Computed values

crystal & space group & case & method & remark & result & experiment \\
\hline
CsHgN$_{3}$O$_{6}$ & R3, No. 146 & - & HSE06 hybrid DFT & - & lattice constant a 7.925 Å; lattice constant c 9.641 Å; density 4.480 g/cm³; mean distance to the nearest neighbour 1.535 Å; shortest distance from Cs to its first shell of neighbours 3.239 Å; longest distance from Cs to its first shell of neighbours 3.381 Å & a = 7.83 Å (powder X-ray diffraction) \\
SSe$_{2}$Te$_{3}$Zn$_{6}$ & Pm, No. 6 & (001) biaxial strain, ε = +1.5% & HSE06@PBE & - & calculated smallest direct gap 1.829 eV & - \\
ClO$_{3}$RbRe & P2$_{1}$/m, No. 11 & - & PBEsol+SOC & - & net moment 0.04 μB per atom & - \\
AgHfTi & I4mm, No. 107 & - & MACE-MPA-0 (machine-learned potential) & - & lowest optical phonon at the zone centre (negative if imaginary) 99.77 cm⁻¹ & - \\
I$_{2}$Mg & - & atomically thin sheet & HSE06 hybrid DFT & - & calculated band gap 4.63 eV & - \\
MnZrO3 & R3c & - & r2SCAN meta-GGA & doubtful & hole mass (harmonic mean over directions) 5.831 m_e & - \\
CIn$_{2}$Ir$_{2}$Ni$_{4}$ & P4/mmm, No. 123 & - & DFT-LDA & - & volume 12.4 Å³ per atom & - \\
ordered HfGa$_{0.5}$Al$_{1.5}$ & R$\bar{3}$m, No. 166 & - & DFT (PBEsol) & - & lowest optical phonon at the zone centre (negative if imaginary) 103.6 cm⁻¹ & - \\
PtSiTi & P$\bar{6}$2m, No. 189 & - & PET-OMat-S (machine-learned potential) & - & elastic Debye temperature 377.1 K & - \\
HfSe$_{8}$Sn$_{2}$Zr & P3m1, No. 156 & - & HSE06 hybrid DFT & - & calculated smallest direct gap 1.658 eV & - \\
ZrNiSi2 & Cmcm & - & r2SCAN+rVV10 & - & energy of formation -0.79 eV per atom & - \\
CsKHgPb & Ama2 & - & TASK & - & mean electron mass 0.76 electron masses & - \\
F$_{8}$Na$_{3}$Ta & C2/c, No. 15 & at 6 GPa & evGW0+BSE & - & binding energy of the lowest direct exciton 3.291 eV; energy of the lowest bright exciton 8.171 eV; refractive index at 589 nm with excitons 1.467 & - \\
C$_{12}$H$_{10}$Br$_{2}$CdN$_{2}$O$_{4}$ & P$\bar{1}$, No. 2 & - & MS2 & doubtful: it includes the strain energy of another functional's geometry & energy of formation -0.39 eV per atom & - \\
Rb2CuNiCl6 & P-3m1 & -1% biaxial strain in the (0001) plane & r2SCAN meta-GGA & doubtful & net moment 0.30 μB per atom & - \\
Lu3TlC & Pm-3m & - & SCAN & - & energy of formation -0.71 eV per atom & - \\